| compound | space group | case | method | remark | result | experiment |
|---|---|---|---|---|---|---|
| calcite-type vanadium borate | R-3c, rhombohedral | - | DFT (PBE) | - | volume per atom 9.1 Å³/atom | volume 8.64 Å³/atom (diffraction) |
| face-centered cubic cobalt | - | - | DFT (PBE) | - | magnetic moment per atom 1.68 μB per atom | saturation moment per atom 1.7 μB (fcc, approximate value) |
| Mn<sub>2</sub>SeTe | P4mm, tetragonal | - | rev-vdW-DF2 | - | density of electronic states g(E) within roughly 0.2 eV on either side of the Fermi level 0.679 states/eV per atom; average band velocity magnitude at E<sub>F</sub> 2.655 10⁵ m/s; spin polarization ratio near the Fermi energy 44.28 %; largest atomic spin magnetic moment 1.574 μ_B | - |
| HfVO<sub>4</sub> | P4/mmm, tetragonal | - | r2SCAN meta-GGA | - | magnetic moment per atom 0.17 μB per atom | - |
| YGe<sub>2</sub>SbTe<sub>5</sub> | P3m1, trigonal | +2.4% uniaxial strain along [0001] | DFT-LDA | - | calculated E<sub>gap</sub> 0.51 eV | - |
| InAlSb2 | R3m | - | PET-MAD-S 1.6 (machine-learned potential) | - | relative energy E<sub>rel</sub> (reference: P-4m2 ordering) 4.062 meV/atom | - |
| ZrTi<sub>7</sub>N<sub>4</sub> | Cm, monoclinic | - | DFT-LDA | doubtful: it includes the strain energy of another functional's geometry | E<sub>f</sub> -1.60 eV per atom | - |
| NiAs-type CuSn | - | - | DFT (PBEsol) | - | lowest q = 0 optical phonon frequency ν<sub>opt</sub> (minus sign if imaginary) 115.0 cm⁻¹ | - |